{"compound": "hexagonal zirconium monoxide", "system": "Co incorporated on the Zr sublattice (3-fold site), 1 in 18", "method": "r2SCAN+rVV10", "DOS near EF (about ±0.4 eV) [states/eV per atom]": 0.217}
{"compound": "Ti2InS", "space_group": "R3m", "method": "HSE06", "calculated bandgap energy [eV]": 0.0}
{"compound": "CoPtNi2Al2", "space_group": "P4mm", "method": "PET-OMat-S (machine-learned potential)", "average volume per atom [A^3/atom]": 12}
{"compound": "VCrFeSi(110) surface", "space_group": "F-43m, no. 216", "system": "6.0 Å film", "method": "PBEsol", "E_surf [J/m²]": 2.7}
{"compound": "Hf2ZrAgN", "space_group": "P4/mmm, no. 123", "system": "neutral antisite Hf on the Zr sublattice, 30-atom cell, from the pure elements", "method": "MACE-MPA-0 (machine-learned potential)", "E_f [eV]": 0.1}
{"compound": "Fe3Sn", "space_group": "P6_3/mmc, no. 194", "method": "r2SCAN", "DOS near EF (about ±0.4 eV) [states/eV per atom]": 0.518, "spin polarisation in the vicinity of the Fermi level [%]": -25.71, "largest local spin magnetic moment μ_spin [μB]": 2.610, "experimental value": "ordered moment 2.27 μB (single crystal, for Fe, 2 K, SQUID saturation magnetisation per Fe)"}
{"compound": "indium disilicate", "space_group": "C2/m, no. 12", "system": "Ti incorporated on the In sublattice, 1 in 8", "method": "MS0", "remark": "doubtful: it includes the strain energy of another functional's geometry", "energy of substitution [eV]": -3.3}
{"compound": "Hf3Rh2PdGaAl2", "space_group": "Amm2, no. 38", "method": "PET-MAD-S 1.6 (machine-learned potential)", "remark": "without LO-TO splitting", "maximum zone-center phonon frequency (no LO-TO splitting) [1/cm]": 335}
{"compound": "Pt2AgTe3", "space_group": "P-3m1, no. 164", "system": "neutral antisite Te on the Pt sublattice (next to 2 Ag and 4 Te), 36-atom cell, from the pure elements", "method": "r2SCAN-L", "remark": "doubtful: it includes the strain energy of another functional's geometry", "E_f [eV]": 1.4}
{"compound": "GaB2P2Sb", "space_group": "P3m1", "method": "PBEsol", "lowest optical phonon frequency at Γ (imaginary shown as negative) [1/cm]": 83.38}
{"compound": "discandium carbide(10-10) surface", "space_group": "P-3m1, no. 164", "system": "14.2 Å film", "method": "MS-PBEl", "work function [eV]": 2.7}
{"compound": "BaPb3(0001) surface", "space_group": "R-3m, no. 166", "system": "5.7 Å film", "method": "LDA", "remark": "doubtful: it includes the strain energy of another functional's geometry", "E_surf [J/m²]": 0.5}